We ran MACE-MPA-0 (machine-learned potential) on BaHf3O6 in P4/mmm, tetragonal (remark: without LO-TO splitting) and found that its highest-frequency Γ mode without LO–TO splitting is 723 cm-1.
When ordered Si0.5Ge0.5 in Pmma, orthorhombic (-1% biaxial strain parallel to (010)) is calculated with DFT (PBEsol) (remark: without LO-TO splitting), the highest-frequency Γ mode without LO–TO splitting is 492 cm-1. Experiment gives Si0.5Ge0.5 (diamond-type random alloy, Fd-3m) a highest zone-centre phonon of 490 cm⁻¹ (film, 300 K, Raman scattering).
We ran DFT (PBE) on wurtzite zinc(II) sulfide in P6_3mc, hexagonal (-0.5% biaxial strain parallel to (0001)) (remark: without LO-TO splitting) and found that its highest-frequency Γ mode without LO–TO splitting is 323 cm-1. In experiments on unstrained ZnS (F-43m), the highest zone-centre phonon is 277 cm⁻¹ (Raman scattering at room temperature).
When GeHfO4 in P2_1, monoclinic is calculated with SevenNet-0 (machine-learned potential) (remark: without LO-TO splitting), the highest-frequency Γ mode without LO–TO splitting is 1017 cm-1.
We ran r2SCAN meta-GGA on InPS4 in I-4 (remark: without LO-TO splitting) and found that its highest-frequency Γ mode without LO–TO splitting is 547 cm-1.
When In6N2As3Sb in P3m1, trigonal is calculated with PET-MAD-S 1.6 (machine-learned potential) (remark: without LO-TO splitting), the highest-frequency Γ mode without LO–TO splitting is 524 cm-1.
When KBiF4 in Cmmm is calculated with SevenNet-l3i5 (machine-learned potential) (remark: without LO-TO splitting), the highest-frequency Γ mode without LO–TO splitting is 446 cm-1.
When rhombohedral germanium monoselenide in R3m, rhombohedral (+1% biaxial strain parallel to (0001)) is calculated with DFT (PBEsol) (remark: without LO-TO splitting), the highest-frequency Γ mode without LO–TO splitting is 107 cm-1. In experiments on unstrained GeSe (gamma, hexagonal layered, P63mc), the highest zone-centre phonon is 269 cm⁻¹ (Raman spectroscopy).
When TiTaAl6 in Cmmm, orthorhombic is calculated with PET-MAD-S 1.6 (machine-learned potential) (remark: without LO-TO splitting), the highest-frequency Γ mode without LO–TO splitting is 373 cm-1.
We ran DFT (PBEsol) on TiWAs2 in Imm2 (+0.5% biaxial strain in the (010) plane) (remark: without LO-TO splitting) and found that its highest-frequency Γ mode without LO–TO splitting is 337 cm-1.
We ran DFT (PBE) on SrHfSb2Te2 in P4mm, tetragonal (remark: without LO-TO splitting) and found that its highest-frequency Γ mode without LO–TO splitting is 147 cm-1.
When YSc2Al2Sb5 in R3m, rhombohedral is calculated with MACE-MPA-0 (machine-learned potential) (remark: without LO-TO splitting), the highest-frequency Γ mode without LO–TO splitting is 206 cm-1.